Relaxed structures from a DFT study of interstitial Pd in Sb2Se3 (Pnma)

They can include metastable forms and reference structures, such as a clean host or a free molecule. Learned potentials proposed many of the starting structures, and made any amorphous part.

A periodic cell (1 Pd, 48 Sb and 72 Se atoms, charge -1, atomic moments summing to 0.6 μB), relaxed in r2SCAN+rVV10:
121
Lattice="0 11.9659 11.609 0 11.9659 -11.609 -12.0115 0 11.609" pbc="T T T"
Se -0.638 10.946 -7.301
Se -0.603 14.958 -7.339
Sb -1.734 8.932 -5.381
Sb -1.718 12.909 -5.4
Sb -6.356 10.971 -3.809
Se -2.49 10.978 -3.571
Se -2.532 14.956 -3.602
Se -2.564 7.065 -3.479
Se -8.542 10.963 -2.269
Sb -0.288 14.957 -2.222
Sb -0.363 2.985 -1.994
Sb -0.341 6.953 -2.03
Sb -0.264 10.908 -2.027
Sb -0.273 19.005 -2.019
Se -5.35 8.96 -1.512
Se -5.361 12.945 -1.545
Se -5.362 16.978 -1.547
Se -1.476 12.965 -0.745
Se -1.482 16.946 -0.742
Se -1.51 5.015 -0.597
Se -1.518 9.028 -0.617
Se -1.527 20.889 -0.609
Sb -7.798 8.929 -0.463
Sb -7.725 12.948 -0.452
Sb -4.298 10.866 0.292
Sb -4.294 19.053 0.305
Sb -4.239 6.949 0.442
Sb -4.171 14.966 0.466
Se -10.44 10.978 0.629
Se -6.651 6.96 1.448
Se -6.621 10.972 1.471
Se -6.604 14.962 1.474
Sb -11.642 12.962 1.979
Se -3.483 8.956 2.202
Se -3.46 12.957 2.225
Se -3.456 16.967 2.234
Se -3.488 20.966 2.208
Se -3.493 4.976 2.251
Pd -1.674 14.955 2.425
Se -9.504 8.887 3.523
Se -9.463 12.935 3.545
Se -9.462 16.984 3.538
Sb -5.677 4.992 3.828
Sb -5.653 8.974 3.78
Sb -5.651 12.979 3.796
Sb -5.652 16.948 3.796
Sb -5.656 20.957 3.785
Se -0.643 7.004 4.306
Se -0.723 11.041 4.332
Se -0.718 18.869 4.338
Se -0.67 14.956 4.701
Se -4.452 10.957 5.122
Se -4.455 18.967 5.126
Se -4.473 2.998 5.162
Se -4.469 6.975 5.152
Se -4.45 14.963 5.154
Se -4.471 22.953 5.153
Sb -10.308 6.889 5.266
Sb -10.25 10.877 5.309
Sb -10.244 14.959 5.323
Sb -10.253 19.038 5.301
Sb -1.723 5.041 6.216
Sb -1.737 9.018 6.225
Sb -1.79 12.943 6.348
Se -7.534 0.993 6.427
Se -7.53 4.997 6.428
Se -7.522 8.981 6.393
Se -7.497 12.956 6.399
Se -7.506 16.958 6.394
Sb -1.79 16.97 6.35
Se -7.534 20.943 6.395
Se -11.361 8.945 7.274
Se -11.346 12.962 7.273
Se -11.352 16.96 7.279
Se -11.436 5.012 7.446
Sb -6.313 10.953 7.718
Sb -6.319 18.954 7.701
Sb -6.356 2.992 7.783
Sb -6.353 6.981 7.81
Sb -6.306 14.959 7.769
Se -2.495 6.972 8.038
Se -2.57 10.883 8.131
Se -2.588 14.952 8.163
Se -8.542 6.988 9.341
Se -8.485 10.966 9.296
Se -8.493 14.954 9.287
Se -8.474 18.963 9.3
Se -8.524 2.992 9.352
Sb -0.35 10.983 9.578
Se -5.344 8.985 10.105
Se -5.333 12.981 10.073
Se -5.339 16.944 10.067
Se -1.511 12.927 11.016
Sb -7.796 9.024 11.144
Sb -7.715 12.961 11.12
Sb -7.716 16.944 11.12
Sb -7.727 4.989 11.15
Sb -4.241 11.01 12.046
Sb -4.237 14.966 12.016
Se -10.366 10.82 12.07
Se -10.39 14.963 12.066
Se -10.373 19.093 12.071
Se -10.455 2.991 12.249
Se -10.44 6.971 12.234
Se -6.638 14.961 13.039
Se -6.627 6.991 13.078
Se -6.651 10.993 13.06
Sb -11.917 13.163 13.239
Sb -11.922 16.757 13.241
Sb -11.655 9.02 13.42
Sb -11.655 20.897 13.423
Sb -11.644 4.99 13.589
Se -3.496 12.985 13.857
Se -9.505 9.059 15.131
Se -9.615 13.043 15.085
Se -9.618 16.87 15.088
Sb -5.676 12.977 15.435
Sb -10.315 11.064 16.871
Sb -10.112 14.958 16.887
Se -11.367 9.001 18.883
Se -11.437 12.929 19.057

A periodic cell (1 Pd, 24 Sb and 36 Se atoms, charge +2), relaxed in r2SCAN+rVV10 with forces of up to 0.11 eV/Å left:
61
Lattice="0 0 -11.609 0 -11.9659 0 -12.0115 0 0" pbc="T T T"
Sb -4.273 -4.981 -11.228
Sb -4.277 -8.958 -11.066
Sb -4.307 -1 -11.091
Se -10.47 -9.114 -10.925
Se -10.469 -5.006 -10.95
Se -10.48 -0.912 -10.936
Pd -8.588 -10.98 -10.321
Se -6.695 -5.006 -10.176
Se -6.683 -8.982 -9.991
Se -6.702 -0.991 -9.996
Sb -11.854 -10.984 -9.571
Sb -11.643 -7.005 -9.59
Sb -11.645 -3.002 -9.597
Se -3.51 -3.003 -9.359
Se -3.436 -10.973 -9.306
Se -3.485 -6.966 -9.343
Se -9.602 -10.971 -8.058
Se -9.491 -6.98 -8.018
Se -9.494 -2.974 -8.023
Sb -5.647 -10.955 -7.817
Sb -5.658 -6.947 -7.76
Sb -5.67 -3.012 -7.758
Se -0.672 -8.943 -7.272
Se -0.647 -4.969 -7.322
Se -0.679 -0.996 -7.266
Se -4.482 -8.921 -6.408
Se -4.451 -4.963 -6.379
Se -4.483 -1.017 -6.427
Sb -10.28 -4.972 -6.256
Sb -10.328 -8.853 -6.169
Sb -10.332 -1.089 -6.179
Sb -1.763 -10.937 -5.356
Sb -1.777 -6.919 -5.351
Sb -1.781 -2.989 -5.35
Se -7.513 -11.028 -5.261
Se -7.565 -7.002 -5.175
Se -7.556 -3.065 -5.171
Se -11.422 -10.949 -4.262
Se -11.368 -6.955 -4.334
Se -11.373 -2.978 -4.327
Sb -6.279 -9.008 -3.998
Sb -6.263 -1.05 -3.999
Sb -6.35 -5.03 -3.786
Se -2.529 -8.92 -3.555
Se -2.538 -1.001 -3.557
Se -2.485 -4.963 -3.514
Se -8.584 -8.959 -2.425
Se -8.575 -1.067 -2.422
Se -8.546 -5.009 -2.221
Sb -0.376 -8.943 -2.004
Sb -0.384 -0.93 -2.001
Sb -0.349 -4.934 -1.871
Se -5.294 -10.981 -1.623
Se -5.367 -7.023 -1.472
Se -5.371 -2.979 -1.463
Sb -7.751 -10.997 -1.071
Se -1.579 -10.905 -0.643
Se -1.526 -6.932 -0.58
Se -1.529 -2.929 -0.576
Sb -7.731 -6.99 -0.407
Sb -7.751 -3.058 -0.419

A periodic cell (1 Pd, 48 Sb and 72 Se atoms, charge +2), relaxed in r2SCAN+rVV10:
121
Lattice="0 11.9659 11.609 0 11.9659 -11.609 -12.0115 0 11.609" pbc="T T T"
Se -0.665 10.871 -7.304
Se -0.596 14.886 -7.333
Sb -1.735 12.869 -5.362
Sb -1.781 8.852 -5.325
Sb -6.256 10.985 -4.063
Se -2.539 10.914 -3.56
Se -2.517 14.938 -3.611
Se -2.492 6.921 -3.512
Sb -0.361 2.888 -2.121
Sb -0.362 10.919 -1.97
Sb -0.341 14.894 -2.019
Sb -0.343 18.882 -1.994
Sb -0.322 6.887 -1.901
Se -5.304 13.059 -1.685
Se -5.411 9.089 -1.51
Se -5.326 16.969 -1.505
Sb -7.78 13.036 -1.159
Se -1.564 12.935 -0.67
Se -1.533 16.908 -0.663
Se -1.568 20.846 -0.657
Se -1.446 4.859 -0.614
Se -1.55 8.914 -0.61
Sb -7.799 8.983 -0.483
Sb -4.297 7.15 0.371
Sb -4.421 11.14 0.42
Sb -4.249 19.017 0.353
Se -10.571 10.796 0.629
Sb -4.162 15.069 0.564
Pd -8.418 13.111 1.259
Se -6.704 7.08 1.403
Se -6.849 11.115 1.525
Se -6.524 15.109 1.643
Sb -11.736 12.812 2.037
Se -3.482 5.105 2.177
Se -3.615 9.128 2.182
Se -3.486 20.971 2.215
Se -3.464 12.993 2.282
Se -3.387 17.049 2.267
Se -9.562 8.844 3.542
Se -9.5 12.839 3.531
Se -9.331 16.854 3.569
Sb -5.641 5.081 3.731
Sb -5.599 16.973 3.786
Sb -5.619 20.954 3.82
Sb -5.725 9.03 3.876
Sb -5.628 13.021 3.88
Se -0.534 6.839 4.109
Se -0.635 10.923 4.245
Se -0.665 14.906 4.321
Se -0.684 18.839 4.36
Se -4.484 3.079 5.088
Se -4.462 7.064 5.124
Se -4.482 22.986 5.13
Se -4.468 10.98 5.193
Se -4.435 15.004 5.195
Se -4.416 19.041 5.216
Sb -10.278 6.861 5.327
Sb -10.215 18.958 5.291
Sb -10.333 10.727 5.414
Sb -10.262 14.942 5.406
Sb -1.731 4.909 6.208
Sb -1.735 12.91 6.178
Sb -1.751 16.908 6.233
Se -7.505 1.029 6.292
Sb -1.744 8.954 6.266
Se -7.546 5.066 6.356
Se -7.55 8.993 6.438
Se -7.533 12.982 6.416
Se -7.51 16.971 6.422
Se -7.555 20.935 6.376
Se -11.331 16.91 7.214
Se -11.393 4.899 7.32
Se -11.354 8.901 7.292
Se -11.373 12.9 7.303
Sb -6.268 3.048 7.532
Sb -6.324 18.961 7.734
Sb -6.344 6.998 7.786
Sb -6.347 11 7.766
Sb -6.344 14.965 7.79
Se -2.496 6.914 8.005
Se -2.499 10.86 8.018
Se -2.546 14.855 8.038
Se -8.558 3.12 9.1
Se -8.583 22.934 9.117
Se -8.523 10.998 9.341
Se -8.529 14.966 9.325
Se -8.529 18.969 9.309
Se -8.51 6.987 9.367
Sb -0.329 10.89 9.663
Se -5.36 9.007 10.107
Se -5.351 13.003 10.096
Se -5.359 16.995 10.075
Se -1.531 12.865 10.943
Sb -7.768 9.005 11.123
Sb -7.76 16.979 11.093
Sb -7.656 5.065 11.226
Sb -7.731 12.974 11.153
Sb -4.246 11.034 12.034
Sb -4.246 15.069 11.995
Se -10.459 6.931 12.243
Se -10.487 10.957 12.189
Se -10.474 14.915 12.179
Se -10.484 18.871 12.195
Se -10.316 2.664 12.267
Se -6.64 6.992 13.047
Se -6.63 11.008 13.096
Se -6.615 15.012 13.086
Sb -11.665 16.877 13.527
Sb -11.756 20.805 13.545
Sb -11.664 8.941 13.558
Sb -11.672 12.927 13.552
Sb -11.514 4.937 13.738
Se -3.442 13.019 13.824
Se -9.454 8.969 15.09
Se -9.497 12.947 15.107
Se -9.509 16.875 15.132
Sb -5.664 13.026 15.273
Sb -10.257 10.931 16.888
Sb -10.281 14.893 16.959
Se -11.324 8.887 18.799
Se -11.382 12.878 18.872

A periodic cell (48 Sb and 72 Se atoms), relaxed in r2SCAN+rVV10:
120
Lattice="0 11.9659 11.609 0 11.9659 -11.609 -12.0115 0 11.609" pbc="T T T"
Se -0.645 10.935 -7.29
Se -0.635 14.925 -7.312
Sb -1.752 8.94 -5.365
Sb -1.747 12.919 -5.371
Sb -6.362 10.965 -3.84
Se -2.539 6.956 -3.553
Se -2.527 10.952 -3.556
Se -2.523 14.942 -3.57
Se -8.529 10.977 -2.258
Sb -0.356 2.958 -1.98
Sb -0.366 6.953 -1.99
Sb -0.358 10.944 -1.992
Sb -0.359 14.936 -1.997
Sb -0.351 18.916 -1.999
Se -5.358 8.983 -1.496
Se -5.362 12.978 -1.5
Se -5.36 16.962 -1.487
Se -1.548 4.955 -0.633
Se -1.541 8.96 -0.631
Se -1.534 12.954 -0.635
Se -1.536 16.938 -0.638
Se -1.53 20.909 -0.634
Sb -7.75 12.967 -0.458
Sb -7.739 8.996 -0.44
Sb -4.248 7.011 0.435
Sb -4.255 10.998 0.428
Sb -4.262 14.977 0.435
Sb -4.251 18.961 0.44
Se -10.467 10.931 0.624
Se -6.633 6.99 1.485
Se -6.639 10.977 1.482
Se -6.643 14.964 1.491
Sb -11.644 12.932 1.984
Se -3.474 4.997 2.249
Se -3.468 8.985 2.246
Se -3.47 12.973 2.244
Se -3.471 16.96 2.246
Se -3.464 20.953 2.25
Se -9.477 16.919 3.546
Se -9.492 8.944 3.564
Se -9.48 12.92 3.553
Sb -5.647 5.007 3.805
Sb -5.642 8.997 3.812
Sb -5.631 12.987 3.823
Sb -5.641 16.972 3.804
Sb -5.642 20.965 3.798
Se -0.631 6.959 4.286
Se -0.631 10.954 4.292
Se -0.646 14.937 4.319
Se -0.649 18.926 4.324
Se -4.474 3.016 5.177
Se -4.471 6.999 5.175
Se -4.458 10.983 5.174
Se -4.462 14.974 5.176
Se -4.476 18.96 5.173
Se -4.474 22.954 5.18
Sb -10.266 18.92 5.349
Sb -10.278 6.953 5.372
Sb -10.271 10.936 5.368
Sb -10.267 14.922 5.353
Sb -1.743 4.952 6.224
Sb -1.739 8.945 6.233
Sb -1.739 12.939 6.242
Sb -1.753 16.915 6.254
Se -7.55 1.001 6.432
Se -7.549 4.985 6.429
Se -7.548 8.973 6.431
Se -7.541 12.958 6.427
Se -7.547 16.946 6.421
Se -7.554 20.943 6.425
Se -11.38 4.965 7.305
Se -11.383 8.95 7.303
Se -11.375 12.946 7.293
Se -11.369 16.93 7.271
Sb -6.364 2.988 7.782
Sb -6.368 6.977 7.775
Sb -6.366 10.965 7.795
Sb -6.368 14.95 7.787
Sb -6.37 18.94 7.772
Se -2.515 6.959 8.037
Se -2.518 10.934 8.046
Se -2.525 14.922 8.056
Se -8.528 3.003 9.358
Se -8.532 6.987 9.359
Se -8.535 10.973 9.36
Se -8.536 14.961 9.355
Se -8.533 18.951 9.354
Sb -0.351 10.935 9.618
Se -5.361 8.985 10.115
Se -5.366 12.969 10.108
Se -5.363 16.957 10.103
Se -1.535 12.922 10.977
Sb -7.744 4.987 11.172
Sb -7.746 8.97 11.157
Sb -7.749 12.97 11.159
Sb -7.746 16.971 11.154
Sb -4.256 10.992 12.05
Sb -4.262 14.992 12.05
Se -10.471 2.955 12.232
Se -10.484 6.959 12.225
Se -10.472 10.957 12.231
Se -10.471 14.949 12.227
Se -10.464 18.925 12.236
Se -6.632 6.99 13.11
Se -6.635 10.979 13.107
Se -6.638 14.97 13.108
Sb -11.647 4.963 13.597
Sb -11.65 8.961 13.598
Sb -11.65 12.948 13.585
Sb -11.65 16.938 13.584
Sb -11.65 20.912 13.593
Se -3.464 12.979 13.856
Se -9.475 8.954 15.148
Se -9.484 12.956 15.158
Se -9.491 16.932 15.167
Sb -5.634 12.987 15.41
Sb -10.262 10.944 16.956
Sb -10.271 14.934 16.97
Se -11.363 8.951 18.885
Se -11.367 12.93 18.897

A periodic cell (1 Pd, 24 Sb and 36 Se atoms, charge +2), relaxed in r2SCAN+rVV10 with forces of up to 0.12 eV/Å left:
61
Lattice="0 0 -11.609 0 -11.9659 0 -12.0115 0 0" pbc="T T T"
Sb -4.146 -4.812 -11.316
Sb -4.251 -8.975 -11.153
Sb -4.176 -0.922 -11.076
Se -10.459 -9.081 -11.015
Se -10.384 -5.106 -10.958
Se -10.454 -1.101 -10.967
Se -6.53 -4.88 -10.153
Sb -11.892 -7.075 -10.101
Se -6.606 -1.01 -10.109
Se -6.646 -8.946 -10.03
Sb -11.69 -11.062 -9.672
Sb -11.627 -3.095 -9.62
Se -3.162 -6.915 -9.49
Se -3.468 -10.9 -9.267
Se -3.401 -2.938 -9.345
Sb -5.321 -6.491 -8.169
Se -9.497 -11.018 -8.078
Se -9.448 -3.062 -8.046
Se -9.363 -7.038 -7.941
Sb -5.712 -10.915 -7.765
Sb -5.599 -2.83 -7.758
Se -0.67 -9.017 -7.331
Se -0.552 -5.041 -7.256
Se -0.606 -1.05 -7.302
Pd -7.212 -7.868 -7.094
Se -4.923 -8.728 -6.412
Se -4.413 -4.804 -6.37
Se -4.442 -0.903 -6.37
Sb -10.316 -9.046 -6.275
Sb -10.209 -1.054 -6.328
Sb -10.2 -5.052 -6.186
Sb -1.737 -11.016 -5.395
Sb -1.741 -7.001 -5.439
Sb -1.678 -3.022 -5.385
Se -7.507 -3.004 -5.169
Se -7.549 -11.001 -5.1
Se -7.753 -7.112 -4.855
Se -11.403 -11.031 -4.279
Se -11.407 -7.028 -4.321
Se -11.345 -3.011 -4.239
Sb -6.308 -1.013 -3.879
Sb -6.31 -4.983 -3.812
Sb -6.349 -9.096 -3.578
Se -2.546 -8.998 -3.596
Se -2.469 -5.029 -3.564
Se -2.509 -1.034 -3.562
Se -8.495 -4.976 -2.265
Se -8.497 -0.968 -2.24
Sb -0.341 -9.093 -2.127
Se -8.551 -8.984 -2.117
Sb -0.254 -4.928 -2.133
Sb -0.369 -1.008 -2.01
Se -5.332 -6.959 -1.482
Se -5.284 -2.945 -1.534
Se -5.359 -10.952 -1.423
Se -1.472 -6.996 -0.713
Se -1.546 -10.965 -0.619
Se -1.47 -3.042 -0.625
Sb -7.7 -2.913 -0.516
Sb -7.708 -6.923 -0.395
Sb -7.742 -11.007 -0.348

A periodic cell (1 Pd, 24 Sb and 36 Se atoms, charge +2), relaxed in r2SCAN+rVV10:
61
Lattice="0 0 -11.609 0 -11.9659 0 -12.0115 0 0" pbc="T T T"
Sb -4.152 -4.942 -11.096
Sb -4.18 -0.992 -11.128
Se -10.412 -5.037 -10.964
Se -10.448 -1.025 -10.986
Se -10.404 -9.027 -10.873
Pd -2.446 -8.94 -10.523
Se -6.747 -8.961 -10.105
Se -6.556 -5.037 -10.087
Se -6.576 -0.936 -10.091
Sb -11.714 -11.015 -9.683
Sb -11.681 -7.006 -9.686
Sb -11.633 -3.033 -9.686
Se -3.407 -2.973 -9.345
Se -3.236 -10.977 -9.214
Se -3.176 -6.924 -9.162
Se -9.485 -3.001 -8.083
Se -9.493 -11 -8.032
Se -9.476 -6.984 -8.007
Sb -5.516 -10.887 -7.801
Sb -5.5 -7.002 -7.813
Sb -5.645 -2.956 -7.802
Se -0.615 -8.97 -7.236
Se -0.643 -4.912 -7.166
Se -0.658 -1.041 -7.193
Se -4.444 -4.926 -6.436
Se -4.446 -0.983 -6.433
Se -4.431 -8.945 -6.308
Sb -10.199 -5.055 -6.313
Sb -10.228 -0.971 -6.33
Sb -10.242 -9.004 -6.221
Sb -1.713 -6.991 -5.353
Sb -1.798 -2.968 -5.353
Sb -1.734 -10.927 -5.324
Se -7.533 -11.012 -5.217
Se -7.528 -6.99 -5.216
Se -7.575 -3.012 -5.247
Se -11.354 -10.994 -4.275
Se -11.344 -6.957 -4.279
Se -11.471 -2.986 -4
Sb -6.399 -8.996 -3.872
Sb -6.389 -4.979 -3.897
Sb -6.395 -1.047 -3.889
Se -2.441 -8.946 -3.477
Se -2.582 -5.021 -3.524
Se -2.565 -0.929 -3.502
Se -8.589 -8.981 -2.251
Se -8.528 -4.908 -2.247
Sb -0.37 -4.886 -2.161
Se -8.531 -1.077 -2.238
Sb -0.33 -1.066 -2.143
Sb -0.236 -8.964 -1.98
Se -5.452 -11.073 -1.586
Se -5.447 -6.869 -1.613
Se -5.249 -2.993 -1.421
Se -1.462 -2.966 -0.65
Sb -7.864 -11.051 -0.483
Sb -7.847 -6.932 -0.503
Se -1.532 -10.746 -0.446
Se -1.465 -7.146 -0.422
Sb -7.628 -3.016 -0.359
Sb -4.739 -8.965 -0.096

A periodic cell (1 Pd, 48 Sb and 72 Se atoms, charge +1, atomic moments summing to 0.8 μB), relaxed in r2SCAN+rVV10:
121
Lattice="0 11.9659 11.609 0 11.9659 -11.609 -12.0115 0 11.609" pbc="T T T"
Se -0.632 10.987 -7.314
Se -0.634 14.962 -7.306
Sb -1.741 8.994 -5.363
Sb -1.739 12.98 -5.359
Sb -6.352 10.968 -3.802
Se -2.541 7.049 -3.524
Se -2.516 10.99 -3.546
Se -2.513 14.964 -3.541
Se -8.53 10.971 -2.24
Sb -0.35 7.064 -1.957
Sb -0.364 10.996 -1.963
Sb -0.333 14.959 -1.982
Sb -0.365 18.924 -1.964
Sb -0.417 2.996 -1.803
Se -5.371 8.972 -1.481
Se -5.369 12.962 -1.473
Se -5.367 16.962 -1.474
Se -1.573 5.074 -0.62
Se -1.564 9.062 -0.578
Se -1.532 12.991 -0.606
Se -1.53 16.931 -0.604
Se -1.565 20.859 -0.577
Sb -7.751 8.968 -0.43
Sb -7.743 12.928 -0.408
Sb -4.272 6.997 0.462
Sb -4.267 10.976 0.456
Sb -4.276 14.966 0.464
Sb -4.265 18.958 0.457
Se -10.495 10.965 0.636
Se -6.653 6.983 1.511
Se -6.653 10.968 1.512
Se -6.653 14.963 1.522
Sb -11.672 12.951 2.017
Se -3.474 4.994 2.258
Se -3.485 8.983 2.268
Se -3.479 12.966 2.265
Se -3.475 16.962 2.264
Se -3.482 20.947 2.268
Se -9.474 9.015 3.527
Se -9.473 12.992 3.525
Se -9.472 16.934 3.525
Sb -5.637 5.002 3.833
Sb -5.647 8.982 3.845
Sb -5.647 12.974 3.836
Sb -5.644 16.961 3.833
Sb -5.646 20.95 3.841
Se -0.63 6.972 4.295
Se -0.625 10.969 4.336
Se -0.625 18.958 4.331
Se -0.672 14.962 4.396
Se -4.449 2.996 5.181
Se -4.458 6.99 5.198
Se -4.464 10.973 5.198
Se -4.465 14.964 5.192
Se -4.463 18.955 5.198
Se -4.458 22.935 5.198
Sb -10.236 7.083 5.346
Sb -10.258 11.01 5.347
Sb -10.256 18.917 5.349
Sb -10.263 14.963 5.361
Sb -1.738 4.982 6.249
Sb -1.74 8.969 6.247
Sb -1.781 12.951 6.315
Sb -1.781 16.98 6.313
Se -7.511 1.006 6.439
Se -7.509 4.984 6.437
Se -7.541 8.971 6.444
Se -7.547 12.967 6.434
Se -7.545 16.953 6.433
Se -7.541 20.948 6.445
Se -11.353 9.016 7.286
Se -11.36 12.974 7.289
Se -11.358 16.953 7.287
Se -11.4 5.271 7.393
Sb -6.288 2.993 7.754
Sb -6.351 6.98 7.81
Sb -6.37 10.971 7.802
Sb -6.368 14.957 7.802
Sb -6.371 18.942 7.802
Pd -10.612 2.998 7.901
Se -2.517 6.969 8.062
Se -2.544 10.91 8.084
Se -2.525 14.967 8.088
Se -8.457 2.993 9.362
Se -8.53 6.982 9.369
Se -8.538 10.974 9.374
Se -8.542 14.958 9.367
Se -8.539 18.943 9.373
Sb -0.353 10.891 9.65
Se -5.37 8.985 10.128
Se -5.369 12.966 10.124
Se -5.37 16.956 10.125
Se -1.573 12.886 10.989
Sb -7.741 5.019 11.2
Sb -7.748 8.979 11.179
Sb -7.749 12.966 11.175
Sb -7.752 16.945 11.172
Sb -4.27 10.974 12.071
Sb -4.276 14.966 12.067
Se -10.529 2.996 12.201
Se -10.491 7 12.249
Se -10.463 11.011 12.287
Se -10.484 14.963 12.251
Se -10.462 18.919 12.287
Se -6.652 6.989 13.12
Se -6.653 10.973 13.118
Se -6.647 14.962 13.125
Sb -11.671 5.014 13.624
Sb -11.677 8.995 13.608
Sb -11.707 12.98 13.577
Sb -11.706 16.952 13.573
Sb -11.681 20.939 13.605
Se -3.472 12.968 13.87
Se -9.471 8.947 15.137
Se -9.487 12.965 15.16
Se -9.487 16.961 15.158
Sb -5.639 12.964 15.443
Sb -10.238 14.966 16.823
Sb -10.234 10.879 16.957
Se -11.353 8.945 18.897
Se -11.401 12.69 19.008

A periodic cell (1 Pd, 48 Sb and 72 Se atoms, charge +1, atomic moments summing to 0.8 μB), relaxed in r2SCAN+rVV10:
121
Lattice="0 11.9659 11.609 0 11.9659 -11.609 -12.0115 0 11.609" pbc="T T T"
Se -0.657 10.914 -7.281
Se -0.617 14.921 -7.282
Sb -1.743 12.917 -5.358
Sb -1.785 8.9 -5.341
Sb -6.295 10.949 -3.994
Se -2.55 10.93 -3.558
Se -2.534 14.952 -3.582
Se -2.51 6.934 -3.532
Sb -0.365 2.93 -2.071
Sb -0.377 10.935 -1.987
Sb -0.362 14.919 -2.012
Sb -0.344 18.918 -1.994
Sb -0.341 6.925 -1.946
Se -5.328 13.014 -1.689
Se -5.386 9.047 -1.512
Se -5.333 16.936 -1.509
Sb -7.821 12.996 -1.117
Se -1.561 12.941 -0.652
Se -1.538 16.937 -0.651
Se -1.479 4.908 -0.617
Se -1.546 8.926 -0.617
Se -1.538 20.904 -0.643
Sb -7.754 8.946 -0.451
Sb -4.279 7.06 0.371
Sb -4.253 18.982 0.361
Sb -4.371 11.066 0.451
Sb -4.194 15.02 0.531
Se -10.481 10.89 0.658
Pd -8.43 13.151 1.318
Se -6.679 7.039 1.42
Se -6.765 11.055 1.552
Se -6.548 15.071 1.646
Sb -11.686 12.869 2.047
Se -3.476 5.055 2.186
Se -3.544 9.057 2.193
Se -3.41 17.007 2.25
Se -3.476 20.942 2.205
Se -3.454 12.974 2.277
Se -9.536 8.906 3.555
Se -9.512 12.897 3.627
Se -9.406 16.894 3.581
Sb -5.626 5.048 3.78
Sb -5.684 9.022 3.814
Sb -5.627 12.996 3.847
Sb -5.614 16.947 3.776
Sb -5.61 20.937 3.833
Se -0.599 6.92 4.245
Se -0.634 10.939 4.269
Se -0.655 14.929 4.301
Se -0.672 18.887 4.34
Se -4.464 3.036 5.108
Se -4.444 7.029 5.14
Se -4.465 22.961 5.134
Se -4.466 10.961 5.185
Se -4.446 14.987 5.189
Se -4.407 19.01 5.204
Sb -10.276 6.913 5.334
Sb -10.245 18.963 5.333
Sb -10.317 10.805 5.432
Sb -10.271 14.975 5.434
Sb -1.742 4.96 6.23
Sb -1.729 8.947 6.224
Sb -1.747 12.928 6.211
Sb -1.744 16.93 6.218
Se -7.504 1.004 6.322
Se -7.529 5.051 6.338
Se -7.551 8.974 6.429
Se -7.536 12.962 6.415
Se -7.523 16.951 6.419
Se -7.534 20.897 6.352
Se -11.384 4.931 7.298
Se -11.38 8.922 7.304
Se -11.384 12.923 7.325
Se -11.361 16.938 7.279
Sb -6.295 3.024 7.592
Sb -6.331 6.986 7.75
Sb -6.323 18.936 7.733
Sb -6.347 10.974 7.759
Sb -6.344 14.946 7.774
Se -2.508 6.963 8.031
Se -2.502 10.914 8.03
Se -2.534 14.895 8.041
Se -8.572 3.12 9.1
Se -8.589 22.85 9.109
Se -8.507 6.966 9.35
Se -8.523 10.975 9.336
Se -8.529 14.954 9.325
Se -8.524 18.957 9.322
Sb -0.342 10.939 9.62
Se -5.355 8.986 10.098
Se -5.354 12.977 10.087
Se -5.361 16.967 10.082
Se -1.511 12.913 10.973
Sb -7.762 8.987 11.107
Sb -7.767 16.951 11.087
Sb -7.678 5.049 11.196
Sb -7.725 12.961 11.16
Sb -4.244 10.996 12.031
Sb -4.246 15.008 12.011
Se -10.453 6.933 12.236
Se -10.487 10.946 12.204
Se -10.482 14.935 12.201
Se -10.477 18.912 12.207
Se -10.375 2.823 12.272
Se -6.644 6.965 13.044
Se -6.628 10.986 13.089
Se -6.622 14.976 13.084
Sb -11.671 16.915 13.548
Sb -11.708 20.874 13.542
Sb -11.553 4.925 13.647
Sb -11.657 8.942 13.57
Sb -11.667 12.938 13.557
Se -3.44 12.988 13.829
Se -9.472 8.96 15.12
Se -9.497 12.951 15.118
Se -9.506 16.917 15.132
Sb -5.657 12.995 15.303
Sb -10.261 10.951 16.918
Sb -10.28 14.929 16.949
Se -11.342 8.94 18.852
Se -11.378 12.918 18.875

A periodic cell (1 Pd, 24 Sb and 36 Se atoms, charge +1, atomic moments summing to 0.7 μB), relaxed in r2SCAN+rVV10:
61
Lattice="0 0 -11.609 0 -11.9659 0 -12.0115 0 0" pbc="T T T"
Sb -4.282 -4.975 -11.291
Sb -4.293 -0.951 -11.28
Sb -4.28 -8.952 -11.19
Se -10.408 -5.359 -11.205
Se -10.394 -0.663 -11.169
Se -10.52 -8.993 -10.957
Pd -10.175 -3.009 -10.499
Se -6.654 -4.984 -10.217
Se -6.661 -0.986 -10.194
Se -6.648 -8.953 -10.117
Sb -11.735 -7.017 -9.651
Sb -11.751 -10.964 -9.645
Se -3.468 -10.957 -9.41
Se -3.45 -6.952 -9.42
Se -3.522 -2.979 -9.426
Sb -0.386 -3.045 -9.118
Se -9.568 -6.999 -8.06
Se -9.564 -3.033 -8.071
Se -9.582 -10.966 -8.049
Sb -5.612 -6.945 -7.859
Sb -5.634 -10.922 -7.848
Sb -5.666 -2.953 -7.748
Se -0.687 -1.018 -7.36
Se -0.693 -5.021 -7.253
Se -0.727 -8.955 -7.197
Se -4.485 -8.932 -6.458
Se -4.451 -4.934 -6.452
Se -4.461 -0.958 -6.458
Sb -10.29 -0.997 -6.266
Sb -10.325 -9.007 -6.228
Sb -10.269 -5.055 -6.244
Sb -1.828 -10.894 -5.274
Se -7.545 -3.017 -5.257
Se -7.575 -11.023 -5.248
Se -7.567 -6.978 -5.246
Sb -1.796 -7.003 -5.221
Sb -1.836 -2.989 -5.138
Se -11.389 -11.019 -4.381
Se -11.378 -6.957 -4.277
Se -11.398 -2.99 -4.264
Sb -6.465 -8.999 -3.854
Sb -6.355 -5.017 -3.897
Sb -6.366 -1.005 -3.88
Se -2.484 -8.992 -3.487
Se -2.541 -0.974 -3.453
Se -2.541 -4.975 -3.425
Se -8.625 -8.975 -2.315
Se -8.535 -4.964 -2.303
Se -8.542 -1.004 -2.294
Sb -0.244 -4.963 -1.946
Sb -0.282 -0.967 -1.937
Sb -0.233 -8.974 -1.841
Se -5.344 -10.95 -1.59
Se -5.337 -6.986 -1.601
Se -5.351 -2.975 -1.556
Se -1.527 -6.986 -0.665
Se -1.565 -10.92 -0.633
Se -1.446 -2.942 -0.586
Sb -7.75 -10.991 -0.509
Sb -7.74 -6.958 -0.517
Sb -7.772 -2.997 -0.485
